Q: What does r2SCAN meta-GGA give for tetragonal Cu₄O₃ [I4₁/amd, no. 141]?
A: The density of states within about 0.4 eV of the Fermi level is 0.172 states/eV per atom, the spin polarisation near the Fermi level is -7.53 % and the largest spin moment on one atom is 0.627 μB.
In the lab, it shows an ordered moment of 0.46 μB (for Cu, on Cu²⁺, the only magnetic site, by neutron diffraction, on a natural single crystal).

Q: What does MS0 give for tetragonal TaNO [I4₁md, no. 109] (-3% (001) biaxial strain)?
A: The energy relative to the unstrained cell is 27.13 meV/atom and the mean in-plane stress, positive in tension is -10.02 GPa.

Q: What does HSE06 hybrid DFT give for orthorhombic HfTaNi₄Si₄ [Cmmm, no. 65]?
A: The density of states within about 0.4 eV of the Fermi level is 0.348 states/eV per atom, the shear modulus (Hill average) is 84.40 GPa, the Young's modulus (Hill average) is 222.4 GPa, the highest zone-centre vibration of the computed cell is 536.9 cm⁻¹, the energy of mixing from HfNi2Si2 and TaNi2Si2 in the I4/mmm structure is 9.829 meV/atom and the Poisson's ratio (Hill average) is 0.318.

Q: What does r2SCAN meta-GGA give for trigonal Mg₃Pd₄In₂ [P-3m1, no. 164] (at the lattice parameters of Mg₃Pd₄Al₂)?
A: The resistivity from phonons at 300 K (in the basal plane) is 6.036 μΩ cm, the resistivity from phonons at 300 K (along c) is 11.07 μΩ cm, the electron-phonon coupling constant λ is 0.301 and the electrons' mean free path at 300 K is 15.75 nm.

Task: estimate the PBEsol+D3(BJ) result for hexagonal NaBeAs [P-6m2, no. 187].
Answer: lowest optical phonon at the zone centre (negative if imaginary) 141.2 cm⁻¹

Task: estimate the r2SCAN meta-GGA result for VWGe2Si2 [C2/m].
Answer: mean distance from the V site to its 10 nearest neighbours 2.606 Å

Task: estimate the DFT (PBEsol) result for Hf2VIrO8 [Cmm2].
Answer: volume 11.3 Å³/atom

Task: estimate the DFT-LDA result for tetragonal Y₄ZrCu [P4/mmm, no. 123].
Answer: volume 24.8 Å³/atom

Q: What does r2SCAN meta-GGA give for tetragonal NiAuSn₄ [P4/mmm, no. 123]?
A: The density of states within about 0.2 eV of the Fermi level is 0.377 states/eV per atom, the Drude plasma energy (mean over directions) is 6.607 eV, the Drude plasma energy (in the basal plane) is 6.657 eV, the Drude plasma energy (along c) is 6.505 eV, the resistivity times mean free path, ρλ (mean over directions) is 11.18 10⁻¹⁶ Ω m² and the resistivity times mean free path, ρλ (in the basal plane) is 11.05 10⁻¹⁶ Ω m².

Task: estimate the r2SCAN meta-GGA result for rhombohedral Rb₄CdP₂ [R-3m, no. 166].
Answer: formation energy -0.45 eV/atom

Q: What does vdW-DF-C09 give for Ru2NiPdP2 [P-4m2]?
A: The volume is 13.6 Å³/atom.

Q: What does PBE0 give for triclinic Mn₃V₂O₈ [P-1, no. 2] (at the lattice parameters of Zn₃V₂O₈)?
A: The calculated band gap is 2.46 eV.